Calculated properties

formula & space group & system & functional & average volume per atom [Å3/atom] & experimental value \\
\hline
tetragonal TiW2Al5 & P4/mmm & -0.5% strain applied along the [110] axis & BEEF-vdW & 15.4 & - \\
MnFe2CoNi & Fmm2 & - & PET-OMat-S (machine-learned potential) & 11.2 & - \\
trigonal In4GaScN6 & P3 & - & SevenNet-l3i5+D3(BJ) (machine-learned potential) & 14.7 & - \\
monoclinic Cu2ZnSiSe2Te2 & C2 & - & DFT (LDA) & 22.8 & - \\
CdSn3S3Te & R3m & - & DFT (r2SCAN) & 32.1 & - \\
SbSeBr & P3m1 & - & MACE-MPA-0+D3(BJ) (machine-learned potential) & 30.5 & - \\
triclinic ordered CoAl0.5In0.5O4 & P-1 & - & PET-OMat-S (machine-learned potential) & 10.1 & - \\
Rh2O3(II)-type indium(III) oxide & - & - & DFT (r2SCAN) & 12.4 & In2O3 (R-3c): volume = 12.61 Å³/atom (diffraction) \\